DFT results

crystal & symmetry & system & functional & remark & result & lab value \\
\hline
AlGaTi & I4$_{1}$md & +3% uniaxial strain along [001], other dimensions held & DFT-PBEsol & - & average DOS within approximately ±0.4 eV of the Fermi level 0.457 states/eV per atom; energy relative to the unstrained structure 8.469 meV/atom; σ$_{uniaxial}$ (tensile > 0) 6.114 GPa & - \\
NaNO$_{3}$ & R32 & +2.25% shear strain between [1-100] and [0001] & DFT-HSE06 & - & calculated minimum direct band gap 5.367 eV & - \\
SnMgGe$_{2}$O$_{4}$ & Cm & - & HSE06@PBE & - & calculated band-gap energy 1.92 eV & - \\
Sb₄S₂TeSeI₄ & No. 6 & +3.6% shear strain between [010] and [100] & MS2 & - & electron effective mass 0.33 mₑ & - \\
AlGa$_{3}$As$_{4}$ & P3m1 & +1.5% biaxial strain in the (0001) plane & SevenNet-0 (machine-learned potential) & - & atomic volume 24.2 Å³/atom & - \\
Ti$_{3}$ZrSe$_{5}$Te$_{3}$ & P3m1 & - & rev-vdW-DF2 & - & E$_{f}$ -1.03 eV atom⁻¹ & - \\
AlGa$_{3}$As$_{3}$P & Amm2 & - & r2SCAN+D4 & - & electron effective mass 0.11 mₑ & - \\
Au & - & - & LAK & - & bulk modulus 100 GPa & bulk modulus 173 GPa \\
fluorite-type CuAl$_{2}$ & Fm$\bar{3}$m & -3% biaxial strain in the (001) plane, other dimensions held & DFT-PBEsol & - & average DOS within approximately ±0.2 eV of the Fermi level 0.272 states/eV per atom; mean Fermi speed 11.31 10⁵ m/s; energy relative to the unstrained structure 24.62 meV/atom & - \\
AlGa$_{4}$InN$_{6}$ & Cm & +1% biaxial strain in the (010) plane & GFN1-xTB (tight binding) & - & atomic volume 13.7 Å³/atom & - \\
InScY$_{2}$N$_{4}$ & Pmmm & +4.5% shear strain between [100] and [010] & DFT-PBE & - & avg. NN distance r$_{NN}$ 2.356 Å; shortest bond length from In to its first coordination sphere 2.378 Å; longest center-to-vertex distance in the In coordination polyhedron 2.472 Å & - \\
Ga$_{4}$ZnMgO$_{8}$ & F$\bar{4}$3m & -2.4% biaxial strain in the (110) plane & DFT-PBE & - & electron effective mass 0.26 mₑ & - \\
zinc-blende SiGe & - & -1% biaxial strain in the (001) plane & DFT-PBEsol & - & calculated minimum direct band gap 1.716 eV & - \\
GeSi$_{7}$ & P$\bar{4}$3m & -2% uniaxial strain along [111] & HSE06@PBE & - & calculated band-gap energy 0.76 eV & - \\
TiZr$_{3}$O$_{8}$ & C222 & - & DFT-PBEsol & - & calculated minimum direct band gap 2.905 eV & - \\
Ni$_{2}$CoFe & Pmm2 & +1.6% biaxial strain in the (010) plane & DFT-PBEsol & - & average DOS within approximately ±0.4 eV of the Fermi level 0.860 states/eV per atom; spin polarisation of the electronic states near the Fermi level -50.57 %; largest atomic spin magnetic moment 2.770 μB; average in-plane stress (tensile positive) 4.286 GPa & - \\
MgTiGeO5 & Amm2 & - & rigid-ion Morse (force field) & without LO-TO splitting & highest Γ-point phonon frequency 893 cm⁻¹ & - \\
TiAlNb5Ru7 & Amm2 & +1% uniaxial strain along [010] & DFT-PBE & - & energy relative to the unstrained structure 1.208 meV/atom; σ$_{uniaxial}$ (tensile > 0) 2.193 GPa & - \\
Ga$_{2}$CrMn & Fm$\bar{3}$m & +1.5% shear strain between [110] and [001] & DFT (LDA) & - & average DOS within approximately ±0.2 eV of the Fermi level 0.736 states/eV per atom; mean Fermi speed 3.197 10⁵ m/s; spin polarisation of the electronic states near the Fermi level -53.15 %; largest atomic spin magnetic moment 1.999 μB; energy relative to the unstrained structure 0.789 meV/atom; σ$_{shear}$ 1.388 GPa & - \\
Zn$_{5}$CdS$_{6}$ & P3m1 & - & PBE+D3(BJ) & - & hole eff. mass (directional harmonic avg.) 0.607 mₑ & - \\
Nb2AlC MAX phase & P63/mmc & - & PET-OMat-S (machine-learned potential) & - & VRH shear modulus G 98.68 GPa; Hill Young's modulus E$_{H}$ 245.9 GPa; elastic tensor component C$_{11}$ 279.0 GPa; elastic tensor component C$_{12}$ 73.18 GPa; elastic tensor component C$_{13}$ 122.8 GPa; elastic tensor component C$_{33}$ 256.5 GPa & shear modulus 117 GPa (polycrystal, ultrasonic speeds of sound), Young's modulus 286 GPa \\
WNbO$_{4}$ & P$\bar{6}$m2 & +1% biaxial strain in the (0001) plane & r2SCAN+D3(BJ) & - & average DOS within approximately ±0.2 eV of the Fermi level 0.416 states/eV per atom & - \\
Ba2Sr2MoRuO8 & Amm2 & -2% biaxial strain in the (001) plane & DFT-PBE & - & energy relative to the unstrained structure 11.62 meV/atom; average in-plane stress (tensile positive) -6.564 GPa & - \\
Zn2HfSnO6 & R3 & -0.8% biaxial strain in the (11-20) plane & MACE-MPA-0 (machine-learned potential) & - & atomic volume 11.8 Å³/atom & - \\
Al$_{5}$Ag & C2/m & - & EAM (force field) & - & lowest Γ-point phonon frequency excluding acoustic modes (imaginary reported as negative) 78.30 cm⁻¹ & - \\
Ta3MoO6 & R3 & - & DFT-PBEsol & - & lattice parameter along the a axis 4.825 Å; c 16.57 Å; calculated density 10.95 g/cc; avg. NN distance r$_{NN}$ 2.088 Å; shortest bond length from Mo to its first coordination sphere 2.113 Å; longest center-to-vertex distance in the Mo coordination polyhedron 2.147 Å & - \\
BaB$_{2}$S$_{4}$ & Cc & -1.2% biaxial strain in the (100) plane & DFT-PBEsol & - & hole eff. mass (directional harmonic avg.) 1.327 mₑ; energy relative to the unstrained structure 1.739 meV/atom; average in-plane stress (tensile positive) -1.029 GPa & - \\
Ta$_{2}$N & P6$_{3}$/mmc & - & LDA (VWN) & - & average DOS within approximately ±0.2 eV of the Fermi level 0.510 states/eV per atom & - \\
AlGa$_{2}$N$_{3}$ & Imm2 & - & PET-OMat-S (machine-learned potential) & - & atomic volume 11.4 Å³/atom & - \\
TiO2 & P3221 & +1.6% biaxial strain in the (0001) plane & PET-OMAD-S (machine-learned potential) & - & energy relative to the unstrained structure 1.969 meV/atom; average in-plane stress (tensile positive) 1.061 GPa & - \\
Ga$_{2}$In$_{2}$PAs$_{3}$ & Pm & -3.6% biaxial strain in the (001) plane, other dimensions held & PET-OMat-S (machine-learned potential) & - & energy relative to the unstrained structure 30.14 meV/atom; average in-plane stress (tensile positive) -5.611 GPa & - \\
Al$_{2}$SrSi$_{2}$ & P$\bar{3}$m1 & at 6 GPa & DFT-r2SCAN & - & lattice parameter along the a axis 4.090 Å; c 7.201 Å; calculated density 3.148 g/cc; avg. NN distance r$_{NN}$ 2.593 Å; shortest bond length from Si to its first coordination sphere 2.473 Å; longest center-to-vertex distance in the Si coordination polyhedron 2.529 Å & Al2SrSi2 (trigonal CaAl2Si2-type, P-3m1) at ambient pressure: a = 4.19, c = 7.429 Å (powder XRD) \\